DFT results

Ag2CuSbS4 (I-42m), Te incorporated on the S sublattice, 1 out of 16 by r²SCAN → unit-cell edge length a 5.496 Å, lattice constant c 12.10 Å, average distance from the dopant site to its 4 nearest neighbors 2.724 Å, per-atom volume change ΔV/V0 2.037 %
Hf4VC5, film with its surfaces parallel to the (001) planes, approximately 11 Å thick, {100} in cubic notation by PBEsol → unit-cell edge length a 3.210 Å, mean distance to the closest neighbouring atom 2.190 Å, thickness between the outermost atoms 8.998 Å
TaS2 (R-3m), Ni incorporated on the Ta sublattice, 1 out of 8 by rVV10 → unit-cell edge length a 3.422 Å, lattice constant c 35.69 Å, average distance from the dopant site to its 6 nearest neighbors 2.431 Å, per-atom volume change ΔV/V0 -0.356 %
Ba8AgAs5 (I-4), Ge incorporated on the As sublattice (site 1 of 2), 10% Ge doping by r²SCAN → unit-cell edge length a 10.08 Å, lattice constant c 9.989 Å, average distance from the dopant site to its 8 nearest neighbors 3.466 Å, per-atom volume change ΔV/V0 0.439 %
PrPd3S4 (Pm-3n) by PBEsol → unit-cell edge length a 6.620 Å; vs measured: a = 6.699 Å (NaPt3O4 type, powder diffraction)
ordered Ga0.2Al0.8P0.4Sb0.6 (Cm) by HSE06 → unit-cell edge length a 13.74 Å, length of lattice vector b 4.162 Å, lattice constant c 10.19 Å, crystal density 3.963 g/cm3, mean distance to the closest neighbouring atom 2.488 Å, conventional unit cell angle β 119.6 deg
KH8N3 (C2221) by r²SCAN → unit-cell edge length a 6.852 Å, length of lattice vector b 9.832 Å, lattice constant c 6.592 Å; vs measured: a = 6.839, b = 9.953, c = 6.59 Å (on the paper's own axes)
CoNi2Al4 (R-3m), Cu substituting for Ni, 1 in 8 by r²SCAN → unit-cell edge length a 4.014 Å, lattice constant c 19.42 Å, average distance from the dopant site to its 11 nearest neighbors 2.571 Å, per-atom volume change ΔV/V0 0.669 %
ordered Mg0.375Cd0.125Zn0.5S (Cm) by r²SCAN → unit-cell edge length a 26.52 Å, length of lattice vector b 3.919 Å, lattice constant c 6.820 Å
Au2Cu2Sn (P4/mbm), Pb substituting for Sn, 1 in 6 by r²SCAN → unit-cell edge length a 7.039 Å, lattice constant c 3.341 Å, average distance from the dopant site to its 4 nearest neighbors 2.783 Å, per-atom volume change ΔV/V0 0.817 %
CaCo4Cu3O12 (Im-3) by r²SCAN → unit-cell edge length a 7.142 Å; vs measured: a = 7.123 Å (cubic AA'3B4O12-type perovskite)
RuO2 (Pa-3), Si incorporated on the O sublattice, 6.25% Si doping by r²SCAN → unit-cell edge length a 4.909 Å, average distance from the dopant site to its 3 nearest neighbors 2.064 Å, per-atom volume change ΔV/V0 4.450 %